## CuN3 (I41/a)
HSE06+D3 results
theoretical band gap Eg: 2.70 eV
experimental value: band gap 4.17 eV

## filled skutterudite PrFe4P12
vdW-DF-cx results
bulk modulus K: 167 GPa

## powellite (CaMoO4)
AM05 results
remark: without LO-TO splitting
highest optical phonon frequency at Γ: 879 1/cm
experimental value: highest zone-centre phonon 877 cm⁻¹ (Raman spectroscopy)

## zinc-blende AlP (F-43m)
OFR2 results
isotropic shear modulus: 48.6 GPa
isotropic modulus of elasticity E: 123 GPa
polycrystalline Poisson's ratio ν: 0.265
second-order elastic constant C11: 131 GPa
second-order elastic constant C12: 65.2 GPa
second-order elastic constant C13: 65.2 GPa

## Eu3S4 (I-43d)
r2SCAN0 results
theoretical band gap Eg: 0.32 eV
experimental value: optical gap 1.7 eV (Th3P4 type, optical absorption edge)

## chalcopyrite ZnGeP2
r2SCAN+D4 results
bulk modulus K: 87 GPa
experimental value: bulk modulus 79 GPa (energy-dispersive x-ray diffraction in a diamond anvil cell)

## UB4 (P4/mbm)
PBEsol results
average volume per atom: 9.5 Å³/atom
experimental value: volume 9.96 Å³/atom (diffraction)

## Ruddlesden-Popper Sr2TiO4 (I4/mmm)
r2SCANh results
static dielectric constant: 55.4
experimental value: static permittivity 42 (polycrystal, microwave dielectric measurement)

## Eu2W3O12 (C2/c)
r2SCANh results
Eu spin moment: 5.92 μ_B

## BeAlSiO4(OH) (P21/c)
BLYP results
second-order elastic constant C33: 291 GPa
second-order elastic constant C44: 99.5 GPa
second-order elastic constant C66: 74.1 GPa

## CoF2 (P42/mnm)
PBE results
average volume per atom: 12.0 Å³/atom
experimental value: volume 11.69 Å³/atom (diffraction)

## NbBr5 (P-1)
HSEsol results
average volume per atom: 32.7 Å³/atom
experimental value: volume 30.28 Å³/atom (215 K, diffraction)